Calculated properties

Formula  Space group  Case  lab value  Theory  Remark  Electron band mass [m_0]
LiSr$_2$AuO$_4$  No. 123  ε$_{biax}$ = -1% in the (001) plane  -  PBEsol  doubtful: two programs disagree under PBEsol  1.10
BaPdO$_3$  No. 186  -  -  AM05  -  1.65
Be$_3$HgZn$_3$Se$_7$  No. 160  using the Be$_3$HgZn$_3$S$_7$ cell parameters  -  PBEsol  -  0.39
orthorhombic BaTiO$_3$  -  strained +1.5% in shear between [010] and [100]  unstrained BaTiO3 (P4mm): electron mass 6.5 m_e  PBEsol  -  0.70
YLu$_2$TaO$_7$  No. 63  -  -  TPSS  doubtful  1.13
Ga$_2$F$_3$  No. 12  at 4 GPa  -  PBEsol  -  0.60
CH$_6$F$_6$N$_3$Sb  No. 166  -  -  LDA  -  1.04
Sr2HfPtO6  C2/m  at 20 GPa  -  PBEsol  -  0.48
MgZn$_3$Se$_4$  No. 156  -  -  r2SCAN+D4  -  0.14
Mg$_2$CdHgTe$_4$  No. 82  -  -  PBEsol  -  0.11
Os$_2$Sb$_2$TeS  No. 2  uniaxially strained by -3.6% along [010]  -  PBEsol  -  0.49
CdS  No. 156  -  CdS (phase not stated): electron mass 0.21 m_e (weighted average over directions)  r2SCAN  -  0.16
Pb2AlTaO6  R-3  -  -  mBJ  -  1.24
Sr4SeTe3  Cmmm  -1.2% uniaxial strain along [100]  -  GLLB-SC  doubtful  0.38
C14H22CuN4  P-1  at 1 GPa  -  LDA  doubtful  4.34
CuV$_2$O$_6$  No. 2  uniaxially strained by +2% along [001]  -  HSE06  doubtful  2.34
LiAlSiS4  I-4  -  -  PBEsol  -  0.56
TlRbLa2O4  P-6m2  -  -  OFR2  doubtful  1.07
CaNb2O6  Pbcn  -  -  PBEsol  doubtful  5.84
CdMg$_7$S$_5$Se$_3$  No. 156  -  -  PBEsol  -  0.25
Bi$_2$S$_3$  No. 159  ε$_{biax}$ = -0.8% in the (0001) plane  Bi2S3 (Pnma): electron mass 0.76 m_e (polycrystal, 3.4e+19 carriers per cm³, 295 K)  r2SCAN  -  0.25
B$_5$PAs$_3$Sb  No. 160  ε$_{biax}$ = -1% in the (0001) plane  -  GFN1-xTB (tight binding)  -  0.38
Kr  Fm-3m  at 4 GPa  Kr (solid, Fm-3m) at ambient pressure: electron mass 0.5 m_e (from Wannier series of methyl iodide impurity, impurity absorption spectra)  LDA+SOC  -  0.36
CdZnGeSe$_4$  No. 82  ε$_{biax}$ = -4.5% in the (001) plane  -  r2SCAN  -  0.17